Computed values

Q: What does PBEsol+D3(BJ) give for an ordered Ga0.5Al0.5N(11-20) slab in P3m1 (film thickness 7.9 Å)?
A: The computed min. direct gap is 2.066 eV.

Q: What does PBEsol+D3(BJ) give for the (11-20) surface of Ga2Al3Sb4As in R3m (8.7 Å film)?
A: The E_vac − E_VBM is 4.7 eV.

Q: What does PBE+D3 give for neutral interstitial H in ordered In0.5Ga0.5Se in R3m (28-atom simulation cell)?
A: The computed width of the largest electronic gap close to E_F is 0.301 eV and the computed gap between the highest occupied and lowest unoccupied levels is 0.000 eV.

Task: estimate the PBE result for the (001) surface of TiB in Pnma (9.0 Å film).
Answer: E_vac − E_F 3.7 eV

Q: What does RPBE give for a Sr dopant on a Ba site in cubic barium zirconium oxide (substitution level 1/8) (remark: doubtful: it includes the strain energy of another functional's geometry)?
A: The ΔE_sub is 0.2 eV.

Task: estimate the PBEsol result for a corundum-type dititanium trioxide(0001) slab in R-3c (film thickness 4.6 Å).
Answer: density of states N(E) averaged over approximately E_F ± 0.2 eV 0.620 states/eV per atom

Task: estimate the PBEsol result for Zr2CAl MAX phase.
Answer: formation enthalpy -0.7 eV/atom

Task: estimate the LAK result for a Fe dopant on a Mo site in WMoS2Se2 in P-6m2 (substitution level 1/4) (remark: doubtful: the moment doesn't fit the electron count, so bands are partly filled on this k-mesh).
Answer: net spin magnetic moment per cell 2.142 μB and largest local spin magnetic moment μ_spin 2.741 μB

Task: estimate the PBE result for Si substituting for Al in B2 NiAl in Pm-3m (1 in 16).
Answer: ΔE_sub 0.4 eV

Q: What does PBE give for an ordered Mg0.5Cd0.5Te(11-20) slab in P3m1 (film thickness 9.1 Å)?
A: The computed electronic band gap is 2.2 eV.

Q: What does rev-vdW-DF2 give for neutral interstitial B in 2H-chromium diselenide (+1% biaxial strain in the (0001) plane, 24-atom supercell)?
A: The maximum host-atom displacement Δr_max is 0.293 angstrom.

Task: estimate the PBE result for HfTiGe2Si2 in F222.
Answer: unit cell dimension a 5.043 angstrom, unit cell dimension b 8.627 angstrom, length of lattice vector c 8.914 angstrom, mass density 7.327 g cm⁻³, mean NN distance 2.649 angstrom and smallest interatomic separation 2.638 angstrom

Task: estimate the PBE+D3(BJ) result for a neutral Fe vacancy in FeTaS4 in P-6m2 (24-atom cell, from the pure elements) (remark: doubtful).
Answer: E_f 0.9 eV

Task: estimate the PBE+D3(BJ) result for a CdBeSeTe(11-20) slab in P3m1 (film thickness 10.4 Å) (remark: doubtful: it includes the strain energy of another functional's geometry).
Answer: specific surface energy 0.5 J/m²

Q: What does HSE06 give for an InAlAsSb(11-20) slab in P3m1 (film thickness 13.0 Å)?
A: The computed min. direct gap is 1.442 eV.

Task: estimate the r²SCAN result for a freestanding sheet of Mg4CaZnCl12.
Answer: E_vac − E_VBM 8.5 eV

When In0.5Al0.5N (alloy, wurtzite, P63mc) is measured, the optical gap is 2.56 eV (film, sputtered on sapphire, degenerate n-type 10^20-10^21 cm-3, Burstein-Moss shifted).
Task: estimate the PBE result for ordered In0.5Al0.5N in P3m1.
Answer: computed electronic band gap 0.7 eV

Q: What does r²SCAN give for a Zn dopant on a Ga site in Zr2Fe3Ga in P63/mmc (substitution level 1/6)?
A: The density of states N(E) averaged over approximately E_F ± 0.4 eV is 0.654 states/eV per atom, the near-E_F spin polarization is -12.92 %, the net spin magnetic moment per cell is 23.32 μB and the largest local spin magnetic moment μ_spin is 2.045 μB.

Task: estimate the PET-OMAD-S (machine-learned potential) result for neutral interstitial Li in α-elemental tin (32-atom cell, chemical potentials of the pure elements).
Answer: E_f -0.6 eV

Q: What does rVV10+U give for Ca2ZnCoSi4O12 in C2?
A: The net magnetic moment μ is 0.1 μB per atom.

Q: What does PBE give for Sc2Sb2Se3Te3 in Pm?
A: The average electron effective mass is 0.45 m_e.

Q: What does PBEsol give for N substituting for C (next to 6 Ta) in HfTa4C5 in C2/m (1 in 15)?
A: The density of states N(E) averaged over approximately E_F ± 0.4 eV is 0.287 states/eV per atom.

Experimentally, GeO2 (P42/mnm) has an electronic permittivity of 4.1 (in the basal plane). Experimentally, GeO2 (amorphous) has a refractive index of 1.607 (at 589 nm). Experimentally, GeO2 (hexagonal, P3121) has a size of the birefringence of 0.04.
Q: What does PBEsol give for GeO2 (germanium(IV) oxide) in P63/mmc?
A: The mean electronic dielectric constant ε_∞ is 2.380, the directionally averaged long-wavelength refractive index is 1.543 and the birefringence n_∥ − n_⊥ relative to the optic axis is 0.000.

Q: What does r²SCAN give for MnSnSbAsO8 in Cm (remark: doubtful)?
A: The density of states N(E) averaged over approximately E_F ± 0.4 eV is 0.066 states/eV per atom and the near-E_F spin polarization is 61.86 %.

Q: What does PBEsol give for the (101) surface of LaFe2P2 in I4/mmm (3.6 Å film) (remark: doubtful)?
A: The E_vac − E_F is 4.6 eV.

Q: What does AM05+U give for MgZn2Cd3O6 in Cm?
A: The average electron effective mass is 0.14 m_e.

As measured, MgZn2 (P63/mmc) has a formation enthalpy of -32.7 kJ/mol (298 K, tin solution calorimetry).
Task: estimate the r²SCAN result for C14 MgZn2.
Answer: formation enthalpy -0.2 eV/atom

Task: estimate the PET-OMAD-S+D3(BJ) (machine-learned potential) result for ordered SnSe0.25S1.75 in P3m1.
Answer: formation enthalpy -0.6 eV/atom

Q: What does vdW-DF-cx give for ordered GaP0.25Sb0.75 in Amm2?
A: The formation enthalpy is -0.1 eV/atom.

Q: What does PBEsol give for neutral interstitial Li in MnZnAl4Te8 in P1 (28-atom simulation cell)?
A: The net spin magnetic moment per cell is 9 μB and the largest local spin magnetic moment μ_spin is 3.854 μB.

Q: What does PBE0@PBE give for a freestanding sheet of GaSe (gallium monoselenide)?
A: The electron affinity χ is 3.0 eV.

Task: estimate the PBE result for YScN2 in P4/nmm.
Answer: bulk modulus K 170 GPa